Calculated properties

- Ca$_3$SiBr$_2$ in Immm: r2SCAN+rVV10 ΔE$_f$ -1.4 eV atom⁻¹
- Pd$_4$Te$_3$I$_4$ in P-1: HSE06+D3 ΔE$_f$ -0.3 eV atom⁻¹
- Na$_5$UO$_2$(HSO$_4$)(SO$_4$)$_3$·H$_2$O in P-1: r2SCAN+rVV10 ΔE$_f$ -1.9 eV atom⁻¹
- InCu$_3$ in P6$_3$/mmc: r2SCAN+rVV10 ΔE$_f$ 0.0 eV atom⁻¹
- SnInCuSe$_4$ in I-4: hybrid DFT (HSE06) ΔE$_f$ -0.5 eV atom⁻¹
- TlBS2 in R-3m: DFT (r2SCAN) ΔE$_f$ -0.6 eV atom⁻¹
- ordered Mg$_{0.5}$Cd$_{0.5}$Te$_{0.75}$S$_{0.25}$ in C2: r2SCAN+rVV10 ΔE$_f$ -0.9 eV atom⁻¹
- Mo$_4$SrO$_{12}$ in Im-3m: r2SCAN+U ΔE$_f$ -2.1 eV atom⁻¹
- CaZrGe2O7 in C2: hybrid DFT (HSE06) ΔE$_f$ -2.6 eV atom⁻¹
- Y15TiSe16S16 in C2: DFT (r2SCAN) ΔE$_f$ -1.9 eV atom⁻¹
- β-Mo$_2$N: DFT (r2SCAN) ΔE$_f$ -0.3 eV atom⁻¹ [observed: formation enthalpy -69.61 kJ/mol (powder, 298 K, combustion calorimetry)]
- TbCoSc6I12 in R-3: r2SCAN+rVV10 ΔE$_f$ -1.3 eV atom⁻¹
- Zn$_5$Ni$_6$La$_3$ in Immm: DFT (r2SCAN) ΔE$_f$ -0.3 eV atom⁻¹
- W$_8$HfLu$_7$O$_{32}$ in C2: hybrid DFT (HSE06) ΔE$_f$ -2.7 eV atom⁻¹
- SnCuPSe in R3m: r2SCAN+rVV10 ΔE$_f$ -0.2 eV atom⁻¹
- Mo$_2$LiO$_4$ in Imma: r2SCAN+U+rVV10 ΔE$_f$ -2.0 eV atom⁻¹